First-principles data

Task: estimate the LDA result for TlScO2 in R-3m, no. 166.
Answer: average volume per atom 13.9 Å^3/atom

Q: What does SCAN give for C15 ZrV2 in Fd-3m (+0.5% biaxial strain in the (110) plane)?
A: The average volume per atom is 16.3 Å^3/atom.
Measurements on unstrained ZrV2 (Fd-3m) find a volume of 17.15 Å³/atom (diffraction).

Q: What does CHGNet 0.3.0 (machine-learned potential) give for InAsNi2O6 in R3 (remark: without LO-TO splitting)?
A: The highest-frequency Γ mode without LO–TO splitting is 594 1/cm.

Q: What does PBE+U give for Gd2Cr3Mn9As7 in P-6?
A: The maximum atom-resolved spin moment is 6.970 μB.

Task: estimate the PBE result for PbCdSSe in P3m1, no. 156 (uniaxial strain ∥ [11-20]: +1%) (remark: doubtful).
Answer: CBM effective mass 0.28 mₑ

Task: estimate the PET-MAD-S 1.6 (machine-learned potential) result for ScInN2 in C2/m, no. 12 (uniaxial strain ∥ [001]: +2.4%).
Answer: E_strain 5.883 meV per atom and uniaxial stress σ (positive in tension) 6.476 GPa

Task: estimate the AM05 result for Ga4Al3P7 in R3m, no. 160 (-1% (0001) biaxial strain).
Answer: calculated E_g 1.41 eV

Q: What does HSE06 give for a 2D form of NbMo2ReS8 (biaxial strain ε_∥ = +2%)?
A: The calculated lowest direct bandgap is 1.550 eV.

Task: estimate the PBE result for Ta5P6 in P6_3/mcm, no. 193.
Answer: electronic density of states near the Fermi level (within about 0.4 eV) 0.418 states/eV per atom

Q: What does MACE-MPA-0 (machine-learned potential) give for Mn3SnN in R-3m, no. 166 (remark: doubtful)?
A: The average volume per atom is 12.5 Å^3/atom.

Q: What does PBE give for SiGe2C in P-4m2, no. 115 (uniaxial strain ∥ [100]: +0.5%)?
A: The electronic density of states near the Fermi level (within about 0.2 eV) is 0.052 states/eV per atom, the E_strain is 0.217 meV per atom and the uniaxial stress σ (positive in tension) is 0.843 GPa.

Task: estimate the PBE result for cubic WO3.
Answer: ρ_calc 6.873 g/cc, average nearest-neighbour interatomic distance 1.913 Å, unit-cell edge length a 3.826 Å and minimum nearest-neighbour distance for W 1.913 Å
As measured, it has a = 3.772 Å (powder). As measured, WO3 (P21/c) has a density of 7.16 g/cm³ (crystalline, approximate).

Task: estimate the LDA result for HfSnGe2O8 in Cmm2, no. 35 (+2.4% (010) biaxial strain).
Answer: CBM effective mass 0.23 mₑ

Task: estimate the PBEsol result for SnGeO4 in P2/c, no. 13 (remark: doubtful).
Answer: reciprocal of the direction-averaged inverse hole effective mass 2.059 mₑ

Task: estimate the BLYP result for TiRuO4 in P2_1/c, no. 14 (pressure: 2.5 GPa).
Answer: electronic density of states near the Fermi level (within about 0.4 eV) 0.648 states/eV per atom, degree of spin polarisation around E_F -7.38 % and maximum atom-resolved spin moment 0.170 μB

Task: estimate the rigid-ion Morse (force field) result for cubic CaTiO3 in Pm-3m, no. 221 (pressure: 8 GPa).
Answer: average volume per atom 10.9 Å^3/atom
Measurements on CaTiO3 (Pnma) at ambient pressure find a volume of 11.18 Å³/atom (298 K, diffraction).

Q: What does HSE03 give for a 2D form of SnSSe (remark: doubtful)?
A: The conduction band minimum below the vacuum level is 4.94 eV.

Task: estimate the LDA result for MoNiCu in P3m1, no. 156 (lattice parameters set to CoNiCu values).
Answer: electronic density of states near the Fermi level (within about 0.2 eV) 0.927 states/eV per atom and mean Fermi velocity ⟨v_F⟩ 4.503 10⁵ m/s

Q: What does rigid-ion Morse (force field) give for BaFe2SnO6 in P4/mmm?
A: The average volume per atom is 11.8 Å^3/atom.

Task: estimate the vdW-DF result for PbSnTe2 in P4/mmm, no. 123 (uniaxial strain ∥ [100]: +1.5%).
Answer: E_strain 1.074 meV per atom and uniaxial stress σ (positive in tension) 0.620 GPa

Task: estimate the PBEsol result for elpasolite Cs2LiLaCl6 (+2.25% shear, axes [001] and [110]) (remark: doubtful).
Answer: reciprocal of the direction-averaged inverse hole effective mass 1.770 mₑ

Task: estimate the PBEsol result for K2SbNbO6 in Pmm2, no. 25.
Answer: minimum optical phonon frequency ω_min at the Γ point (imaginary modes negative) -103.1 1/cm

Task: estimate the PBE result for rutile PdO2.
Answer: unit-cell edge length a 4.569 Å, c lattice constant 3.189 Å, ρ_calc 6.905 g/cc, average nearest-neighbour interatomic distance 1.993 Å and minimum nearest-neighbour distance for Pd 1.993 Å
In the lab, it shows a = 4.483, c = 3.101 Å (powder) and a density of 7.44 g/cm³ (rutile, powder, pycnometric).

Q: What does PBE+D3 give for GaAlSb2 in R3m, no. 160 (+1.5% (0001) biaxial strain)?
A: The average volume per atom is 30.4 Å^3/atom.

Q: What does r2SCAN give for Y2TiSiO7 in Cm, no. 8?
A: The calculated E_g is 4.83 eV.

Task: estimate the PBEsol result for CuPAsI in Pmm2, no. 25.
Answer: ρ_calc 6.010 g/cc, average nearest-neighbour interatomic distance 2.496 Å, unit-cell edge length a 3.399 Å, unit-cell edge length b 4.279 Å, c lattice constant 5.630 Å and Cu-site bond length averaged over the 8 nearest neighbours 2.925 Å

Task: estimate the LDA result for FeMn7C2 in P4/mmm, no. 123 (remark: doubtful).
Answer: Fermi-level density of states 0.915 states/eV per atom, degree of spin polarisation around E_F 58.59 % and maximum atom-resolved spin moment 2.577 μB

Q: What does PBE give for CoAg in R-3m, no. 166 (pressure: 3 GPa)?
A: The Fermi-level density of states is 0.968 states/eV per atom, the mean Fermi velocity ⟨v_F⟩ is 3.622 10⁵ m/s, the degree of spin polarisation around E_F is -71.36 % and the maximum atom-resolved spin moment is 1.801 μB.

Task: estimate the HSEsol result for BaSrTi2O6 in Pmm2.
Answer: calculated E_g 3.22 eV
Experiment gives Ba0.5Sr0.5TiO3 (alloy, Pm-3m) an optical gap of 3.2 eV (film, spin-coated at 8000 rpm on Si(100), annealed 850 C, reflectance Tauc plot).

Task: estimate the LDA result for Mg2Pb in Fm-3m, no. 225 (lattice parameters set to Mg2Sn values).
Answer: aggregate compressional wave velocity V_P 3.982 km s⁻¹, polycrystalline transverse sound velocity 2.245 km s⁻¹ and Debye temperature derived from elastic moduli 254.4 K
Experimentally, unstrained Mg2Pb (Fm-3m) has a Debye temperature of 244 K (300 K).

Q: What does PBEsol give for CdSSe4 in Pmn2_1, no. 31?
A: The reciprocal of the direction-averaged inverse hole effective mass is 0.543 mₑ.

Q: What does PBEsol give for IrCu in P-6m2 (-2.25% uniaxial strain along [1-100])?
A: The unit-cell edge length a is 2.617 Å, the c lattice constant is 4.295 Å, the ρ_calc is 16.41 g/cc, the average nearest-neighbour interatomic distance is 2.617 Å, the smallest first-neighbour distance of copper is 2.617 Å and the maximum first-shell bond length around copper is 2.682 Å.